formula	space group	case	theory	result	experiment
AlBN$_2$	Pc	+1.5% uniaxial strain along [001]	GW (G₀W₀@HSE06)	calculated direct band gap 4.989 eV	-
Zr2NbCo2	Immm	-	optPBE-vdW	mean atomic volume 17.1 A^3/atom	-
ordered Ga$_{0.2}$Al$_{0.8}$N	Immm	-1.5% uniaxial strain along [010]	DFT-PBEsol	calculated energy gap 3.10 eV	-
Si$_2$Ge$_3$C	Imm2	at 20 GPa	DFT-PBEsol	min. optical phonon freq. at Γ (imag. as negative) 42.46 cm⁻¹	-
TiCo$_2$Ni	P4/mmm	-	DFT-PBEsol	calculated energy gap 0.00 eV	-
Ru$_2$Cu	P6$_3$/mmc	-	DFT (r2SCAN)	bulk resistivity at room temperature 22.3 μΩ·cm	-
dimagnesium silicate (Mg$_2$SiO$_4$)	P$\bar{3}$m1	+1.2% uniaxial strain along [1-100]	rigid-ion Morse (force field)	mean atomic volume 10.8 A^3/atom	unstrained Mg2SiO4 (Pnma): volume 10.37 Å³/atom (diffraction)
Al2SiTe	I-42d	-	DFT (r2SCAN)	formation enthalpy -0.20 eV atom⁻¹	-